face-centered cubic titanium; DFT (LDA); density of states within about 0.4 eV of the Fermi level 1.649 states/eV per atom; Drude plasma energy (mean over directions) 6.112 eV; resistivity times mean free path, ρλ (mean over directions) 5.144 10⁻¹⁶ Ω m²; vs experimental value: Ti (P63/mmc): plasma energy 2.52 eV (Drude fit by eye to infrared optical constants)
B2 TaW; DFT-PBEsol; volume 16.5 Å³/atom
ε-ZrH2 (space group I4/mmm), at 5 GPa; DFT (LDA); density of states within about 0.2 eV of the Fermi level 0.174 states/eV per atom; mean Fermi velocity 4.855 10⁵ m/s
InAlN2 (space group R3m), +1.6% biaxial strain in the (0001) plane; revPBE+D3(BJ); mean electron effective mass 0.13 m_e
D022 niobium trialuminide; DFT-r2SCAN (remark: doubtful); phonon-limited resistivity at 300 K 21.8 μΩ cm
Mg2Pb (space group Fm-3m); DFT-PBEsol; volume 26.5 Å³/atom; vs experimental value: volume 26.62 Å³/atom (diffraction)
NbTa<sub>2</sub>C<sub>3</sub> (space group I4/mmm, no. 139); PET-OMat-S (machine-learned potential); shear modulus (Hill average) 175.4 GPa; Young's modulus (Hill average) 441.3 GPa; elastic constant C11 531.1 GPa; elastic constant C12 246.1 GPa; elastic constant C13 141.7 GPa; elastic constant C33 615.8 GPa
InGaAlP<sub>3</sub> (space group P3m1, no. 156), +0.8% strain applied along the [0001] axis; DFT-PBEsol; lattice constant a 3.945 Å; lattice constant c 9.801 Å; density 3.827 g/cm³; mean distance to the nearest neighbour 2.393 Å; shortest distance from Ga to its first shell of neighbours 2.374 Å; longest distance from Ga to its first shell of neighbours 2.402 Å
cubic boron arsenide, at 2.5 GPa; revPBE; hole mass (harmonic mean over directions) 0.237 m_e
BeZnS<sub>2</sub> (space group P3m1, no. 156), uniaxially strained by +2% along [0001], zero transverse strain; rSCAN; hole mass (harmonic mean over directions) 0.564 m_e; energy relative to the unstrained cell 3.846 meV/atom; uniaxial stress, positive in tension 3.784 GPa
Na3As-type lithium phosphide; MS2; volume 14.4 Å³/atom; vs experimental value: volume 14.63 Å³/atom (167 K, diffraction)
CdZn<sub>3</sub>O<sub>4</sub> (space group P-43m, no. 215); DFT-PBEsol; volume 12.8 Å³/atom
RbO2 (space group I4/mmm); DFT-PBEsol; elastic constant C13 4.80 GPa; elastic constant C33 82.75 GPa; elastic constant C44 0.86 GPa; Poisson's ratio (Hill average) 0.368
MgCd (space group Pmma, no. 51); AM05; volume 20.7 Å³/atom; vs experimental value: volume 21.31 Å³/atom (diffraction)
TiAgAl2 (space group P-6m2); EAM (force field) (remark: doubtful: it relaxed to a cell whose proportions differ from the given one's by over 8%); shear modulus (Hill average) 25.18 GPa; Young's modulus (Hill average) 68.92 GPa; elastic constant C11 130.4 GPa; elastic constant C12 74.31 GPa; elastic constant C13 54.96 GPa; elastic constant C33 156.4 GPa
WNbC<sub>2</sub> (space group P-6m2, no. 187); DFT-PBE; density of states within about 0.2 eV of the Fermi level 0.506 states/eV per atom; mean Fermi velocity 3.708 10⁵ m/s